[r2SCAN] FeCoAs2 (space group Cm): mean atomic volume = 17.1 Å³/atom
[vdW-DF3-opt2] Bi2GeTe4 (space group R-3m): mean atomic volume = 32.3 Å³/atom [experimental value: volume 29.61 Å³/atom (diffraction)]
[r2SCAN] Ga2SiO3 (space group P1), spin-restricted: mean atomic volume = 14.5 Å³/atom
[r²SCAN+U] V2Cr2O7 (space group P-1): mean atomic volume = 9.9 Å³/atom
[r²SCAN+rVV10] Mo5NiP2 (space group P1), no spin: mean atomic volume = 13.8 Å³/atom
[r²SCAN+U] WMnBa4LiTeO12 (space group Cm): mean atomic volume = 13.5 Å³/atom
[r2SCAN] Cu5Si2 (space group C2/m): mean atomic volume = 12.0 Å³/atom
[r2SCAN] AlSr2S3 (space group Pmc21): mean atomic volume = 26.1 Å³/atom
[r2SCAN] Ge5OSe4 (space group P21/c): mean atomic volume = 23.1 Å³/atom
[r2SCAN] Zn3Mn2V5 (space group Pmm2): mean atomic volume = 13.6 Å³/atom
[r²SCAN+U] Hf2NiSrO6 (space group P21/m): mean atomic volume = 12.9 Å³/atom
[r²SCAN+U] Ba2Ni2O5 (space group R32): mean atomic volume = 18.6 Å³/atom
[r²SCAN+rVV10] MoNbCo2S6 (space group C2/m): mean atomic volume = 16.3 Å³/atom
[r²SCAN+rVV10] SnZrHfO5 (space group R-3m): mean atomic volume = 13.5 Å³/atom
[r²SCAN+rVV10] ordered Sn0.5Ge0.5O2 (space group I41/a): mean atomic volume = 10.6 Å³/atom
[r²SCAN+U+rVV10] MnRuO3(SO4) (space group P-3): mean atomic volume = 10.9 Å³/atom
[HSE06] Cu2RhIrRe2S8 (space group I-4): mean atomic volume = 16.6 Å³/atom
[r2SCAN] SiNH (space group Pmn21): mean atomic volume = 11.5 Å³/atom
[r²SCAN+rVV10] P3O7 (space group Pnma): mean atomic volume = 11.6 Å³/atom
[r2SCAN] Pt2Cr (space group I4/mmm): mean atomic volume = 14.5 Å³/atom
[r²SCAN+rVV10] Ti2CuSbO6 (space group P-3): mean atomic volume = 12.7 Å³/atom
[r2SCAN] WLaSr3N5 (space group P21): mean atomic volume = 20.4 Å³/atom
[r2SCAN] Fe6Be7 (space group R-3m): mean atomic volume = 9.3 Å³/atom
[r²SCAN+rVV10] PdTe4 (space group C2/c): mean atomic volume = 30.5 Å³/atom
[r2SCAN] GaInZn3N4 (space group P63mc): mean atomic volume = 12.5 Å³/atom
[r2SCAN] Al2MoTi3 (space group P-3m1): mean atomic volume = 15.9 Å³/atom
[r2SCAN] MnBaO2 (space group Pna21): mean atomic volume = 17.6 Å³/atom
[r2SCAN] Pd9Mn9C2 (space group P42/m): mean atomic volume = 14.2 Å³/atom
[r2SCAN] NiBaTe3 (space group P-1): mean atomic volume = 33.1 Å³/atom
[r²SCAN+rVV10] Al4As2Se3 (space group P42/mcm): mean atomic volume = 24.3 Å³/atom
[r2SCAN] Sc6Si (space group R-3): mean atomic volume = 24.4 Å³/atom
[r²SCAN+rVV10] SnAu3Cs (space group Pm-3m): mean atomic volume = 29.7 Å³/atom